Calculated properties

| Crystal | Space group | lab value | Functional | Remark | Atomic volume [Å³ per atom] |
|---|---|---|---|---|---|
| NiV2Se4 | P-1 | NiV2Se4 (C2/m): volume 17.41 Å³/atom (diffraction) | DFT-r2SCAN | - | 17.2 |
| BaPd2Au | R-3m | - | r2SCAN+SOC | - | 24.6 |
| MgPt2Al2 | Pmmn | - | PET-MAD-S 1.6 (machine-learned potential) | - | 16.7 |
| Rh4CoAl5 | P4/mmm | - | SevenNet-0 (machine-learned potential) | - | 13.2 |
| KRb3Al4As4O2 | P1 | - | DFT-PBEsol | - | 23.4 |
| Ga2AlB2As5 | Cm | - | DFT-HSE06 | - | 18.8 |
| tribarium tungstate | C2/m | - | PET-MAD-S 1.6 (machine-learned potential) | - | 16.9 |
| AgTlO2 | R-3m | - | DFT-PBEsol | - | 16.1 |
| Li4Cd2Si2SeS5Te2 | P1 | - | MACE-MPA-0 (machine-learned potential) | - | 23.7 |
| Y2Ge3N4O3 | P-42_1m | - | DFT-HSE06 | - | 13.0 |
| RhRu6 | C2/m | - | DFT-r2SCAN | - | 13.6 |
| aluminum orthovanadate | Cmcm | - | DFT-HSE06 | - | 10.8 |
| K2NaP | Cmcm | - | PET-OMat-S+D3(BJ) (machine-learned potential) | - | 29.2 |
| MnCr2TaO8 | Cmmm | - | PET-OMat-S (machine-learned potential) | not the ground state | 10.7 |
| Cs2Rh2NiS4 | Fmmm | - | MACE-MPA-0 (machine-learned potential) | doubtful: it relaxed to a cell whose proportions differ from the given one's by over 8% | 27.5 |
| RuNiAl2 | P4/mmm | - | PET-OMat-S (machine-learned potential) | - | 12.8 |
| LaPdAuGe2 | P4/nmm | - | PET-MAD-S 1.6 (machine-learned potential) | - | 20.1 |
| calcium nitride bromide | R-3m | - | DFT-r2SCAN | - | 20.5 |
| HfSSe | P21/m | - | PET-OMat-S+D3(BJ) (machine-learned potential) | - | 23.1 |
| YScGa2O6 | P-3 | - | DFT-r2SCAN | - | 11.6 |
| Sc3Ti3FeBi2 | P-62m | - | TPSS | - | 20.6 |
| TiCu3 | Fm-3m | - | DFT-r2SCAN | - | 12.7 |
| CsRb3Au4O4 | Imm2 | - | DFT-PBEsol | - | 24.2 |
| MgAl3Sc2Cd2 | Immm | - | DFT-r2SCAN | - | 19.3 |
| alpha-SnO | P4/nmm | volume 17.46 Å³/atom (diffraction) | r2SCAN+D3(BJ) | - | 17.2 |
| CaIr2GaSi | P4/nmm | - | PET-MAD-S 1.6 (machine-learned potential) | - | 17.3 |
| B2 MoW | Pm-3m | - | DFT (LDA) | - | 15.2 |
| CsPbSe3 | P-1 | - | DFT-r2SCAN | - | 38.7 |
| Pd7In | I4/mmm | - | DFT-r2SCAN | - | 15.4 |
| YbCuSb | P6_3mc | - | DFT-PBEsol | - | 20.7 |
| CoNi2 | P-3m1 | - | DFT-PBEsol | - | 10.5 |
| Au4Al | Cmmm | Au4Al (P213): volume 16.59 Å³/atom (diffraction) | r2SCAN+SOC | - | 17.9 |